Zn<sub>3</sub>Ca<sub>2</sub>SrBa<sub>6</sub> [Cmm2, #35], -1.5% (001) biaxial strain by DFT-r2SCAN -> maximum first-shell bond length around calcium 3.270 Å, strain along the (001) plane normal 0.834 %
Heusler InAu<sub>2</sub>Lu by DFT-PBEsol -> atomic volume 19.7 A^3/atom [expt.: volume = 19.84 Å³/atom (diffraction)]
CoMgGe [P4/nmm, #129], -0.75% (001) biaxial strain by DFT-r2SCAN -> atomic volume 15.0 A^3/atom
Rb3YI6 [R-3] by DFT-PBEsol -> static ε<sub>r</sub> 6.2
PdTa<sub>3</sub> [Pm-3n, #223] by r2SCAN+rVV10 -> atomic volume 17.1 A^3/atom
InNb<sub>3</sub> [Pm-3n, #223], pressurized to 3 GPa by HISS -> atomic volume 18.1 A^3/atom [expt.: InNb3 (Pm-3n) at ambient pressure: volume = 18.64 Å³/atom (diffraction)]
BaSrLa4Ca2O10 [I422] by SevenNet-l3i5+D3(BJ) (machine-learned potential) (remark: without LO-TO splitting) -> highest phonon wavenumber at q = 0 (without LO–TO splitting) 619 cm-1
W5Ru3 [P-4m2] by PET-MAD-S 1.6 (machine-learned potential) -> minimum optical phonon frequency ω<sub>min</sub> at the Γ point (imaginary modes negative) 79.55 cm-1
Mg2LuAg [F-43m] by DFT-r2SCAN -> ΔH<sub>f</sub> -0.14 eV atom⁻¹
CsCa<sub>2</sub>NaCl<sub>6</sub> [R3, #146], at the lattice parameters of NaSr<sub>2</sub>CsCl<sub>6</sub> by DFT-HSE06 -> calculated energy band gap 6.30 eV
AgScSe<sub>2</sub> [P3m1, #156] by DFT-PBEsol (remark: without LO-TO splitting) -> highest phonon wavenumber at q = 0 (without LO–TO splitting) 258 cm-1
CsRbAuBi [Ama2] by DFT-PBEsol (remark: doubtful) -> static ε<sub>r</sub> 14.0
SnHfO3 [R3m], -4.5% biaxial strain in the (0001) plane by mBEEF -> strain-induced change in total energy 59.62 meV/atom, mean in-plane normal stress in the tension-positive convention -15.01 GPa
Ti6PdSb2 [P-62m] by DFT (LDA) -> D(E) averaged from about 0.2 eV below to about 0.2 eV above E<sub>F</sub> 0.859 states/eV per atom
SnPb2SSeTe [Amm2] by DFT-r2SCAN -> ΔH<sub>f</sub> -0.50 eV atom⁻¹
1T-hafnium disulfide [P-3m1, #164], pressurized to 1 GPa by HSE06+D3(BJ) -> calculated lowest direct band-gap energy E<sub>dir</sub> 2.717 eV
RhLi [P-6m2, #187] by DFT-PBEsol -> resistivity ρ at 300 K 8.5 uOhm cm
Ca<sub>2</sub>BrF<sub>3</sub> [Pn-3m, #224] by r2SCAN+D3(BJ)-ATM (remark: doubtful) -> directionally averaged hole effective mass (harmonic mean) 1.121 mₑ
copper(III) fluoride (CuF<sub>3</sub>) [C2/m, #12], -2.4% (001) biaxial strain, out-of-plane dimension fixed by LDA+U -> calculated energy band gap 1.43 eV
Co<sub>2</sub>ZrP<sub>2</sub> [P-3m1, #164], ε_[11-20] = +2%, uniaxial by MACE-MPA-0 (machine-learned potential) (remark: without LO-TO splitting) -> highest phonon wavenumber at q = 0 (without LO–TO splitting) 371 cm-1
gallium arsenide (GaAs) [Cmc2<sub>1</sub>, #36] by optB88-vdW -> calculated energy band gap 0.32 eV [expt.: GaAs (phase not stated): band gap = 1.42 eV (300 K, from Varshni fit)]
Ag<sub>4</sub>PdYb [F-43m, #216] by DFT-r2SCAN -> minimum optical phonon frequency ω<sub>min</sub> at the Γ point (imaginary modes negative) 36.00 cm-1
PbZnBa<sub>2</sub> [Fm-3m, #225] by HSE12+SOC -> minimum optical phonon frequency ω<sub>min</sub> at the Γ point (imaginary modes negative) 54.69 cm-1
Sn<sub>3</sub>Ca<sub>2</sub>O<sub>8</sub> [C2/m, #12], ε_[010] = -2%, uniaxial by r2SCAN+D3(BJ) -> orientationally averaged electronic relative permittivity ε<sub>r</sub>,∞ 3.430, isotropically averaged refractive index n(λ → ∞) 1.852